Compound, Symmetry, System, lab value, Functional, Remark, Electron effective mass m* [mₑ]
Sc2Se2Te, Immm, -1% biaxial strain in the (001) plane, -, HSE06, -, 0.51
Ge2H12B2N2, "P21/c, No. 14", -, -, rVV10, -, 0.81
In2AlPAs2, Pm, -, -, r²SCAN, -, 0.07
Ga2ScYN4, "R3m, No. 160", with the lattice vectors of YScIn2N4, -, PBEsol, "doubtful: a control may not isolate what it is meant to, or may not be quite as described", 0.32
ordered MgTe0.2Se0.8, "Immm, No. 71", -, -, HSE06, doubtful, 0.28
Sc2S3, "Fddd, No. 70", uniaxially strained by +1.6% along [001], -, r²SCAN, doubtful, 0.49
wurtzite InP, "P63mc, No. 186", "[0001], [1-100] shear strain component = +0.75%", "InP (P63mc): electron mass = 0.078 m_e (nanostructure, along c, magneto-photoluminescence up to 29 T)", PBEsol, -, 0.05
Sb2O3, "P63mc, No. 186", at 12 GPa, -, HSE06, -, 0.32
Ta4Os2NiPdSn4, I-4, +1.5% biaxial strain in the (001) plane, -, HSE06, -, 0.65
Si2H7NS, Cc, "+1.5% biaxial strain in the (001) plane, other dimensions held", -, TASK, -, 0.85
ReNbSe4, "Pm, No. 6", -, -, HSE06+D3(BJ), -, 0.51
MgHg2ZnTe4, P-4m2, +0.5% uniaxial strain along [001], -, r2SCAN+rVV10+SOC, -, 0.06